crystal, symmetry, system, theory, remark, total magnetic moment per atom [μ_B/atom], measured
L12 GaFe3, -, magnetic moments in a 120° arrangement, SOGGA, -, 0.00, -
AlCo2Nb, Fm-3m, in the unit cell of NbIr2Al, r²SCAN, -, 0.50, unstrained AlCo2Nb (Fm-3m): saturation moment per atom 0.3375 μB
CuRh5Fe2, I4/mmm, -, BEEF-vdW, -, 0.00, -
TlNiAlF6, P312, +1.2% biaxial strain in the (0001) plane, PBEsol+U, -, 0.22, -
CrBaLi2O4, I-42m, in the unit cell of Li2SrCrO4, SCAN, -, 0.25, -
rhombohedral BiFeO3, R3c, +3.6% shear strain between [0001] and [11-20], r²SCAN, -, 0.00, "BiFeO3 (perovskite): saturation moment per atom 0.01 μB (in a saturating field, 5 K, weak ferromagnetism of canted antiferromagnet, epitaxial film, SQUID magnetometry)"
MoVSiC3, P3m1, -, GGA-PBEsol, -, 0.02, -
Ru5CrSi4, P4/mmm, -, GGA-PBEsol, not the ground state, 0.19, -
WVNbTaTe8, Cm, +1.5% equibiaxial strain in (100), rVV10, doubtful, 0.14, -
VInSbF6, P3, spins parallel, HSE06, -, 0.33, -
CoCuP2O7, C2, pressure: 16 GPa, GGA-PBEsol, "doubtful: the run may have ended in a false, metastable or unconverged electronic or spin state", 0.30, -
BaYMn4P4, P4/mmm, at 4.5 GPa, PBEsol+SOC, -, 0.53, -
SnGa2Co3Ge, C2/c, ferromagnetic, HSE12s, -, 0.71, -
CrMn2ZnO6, R3, +0.75% equibiaxial strain in (0001), GGA-PBEsol, -, 0.40, -
GaPt2Fe, P4/mmm, -, HSE06, -, 0.94, -
Pd6RhCr, P4/mmm, -, MS-PBEl, doubtful, 0.00, -
PdPtFe5Mn, Amm2, -, PBEsol+SOC, -, 2.18, -
SnEu2SeTe2, Immm, -, GGA-PBEsol, -, 2.32, -
In2Mn3Si, Cmmm, -, r²SCAN, "doubtful: the cells may differ in a second way, such as a distortion that only some of them made, so their differences needn't come from the stated change", 1.52, -
K2OsBr6, Fm-3m, -1% uniaxial strain along [111], r²SCAN, -, 0.22, -
VAg3, Pm-3m, -, rev-vdW-DF2, -, 0.88, -
CuNpPO, P4/nmm, "ε = +2.4% along [001], all other strain components zero", GGA-PBEsol, -, 0.76, -
NiVLa2O6, R-3, -, GGA-PBEsol, not the ground state, 0.24, -
Zn4Ag3Mn, P4/mmm, -, LDA, -, 0.33, -
NiPt, Pmmn, uniaxially strained by +2% along [001], r²SCAN, -, 0.63, "unstrained NiPt (disordered, Fm-3m): saturation moment per atom 0.25 μB (disordered, vibrating sample magnetometer)"
Co3Pd2Fe3, P3m1, -, GGA-PBEsol, -, 1.66, -
Pt5CoFe, R3m, uniaxially strained by +1.5% along [0001], r²SCAN, -, 0.96, -
Pu4As3P, Pm-3m, +1% equibiaxial strain in (001), AM05, -, 2.49, -
Li2RuO3, Immm, -, SOGGA11, -, 0.16, -
CoNiAl2, Fm-3m, -, GAM, -, 0.22, -
Ni3Pt2Mo3Mn2, P4/mmm, -2% equibiaxial strain in (110), r²SCAN, doubtful, 0.89, -
ZnRu, Pm-3m, -, MS-PBEl, doubtful, 0.50, -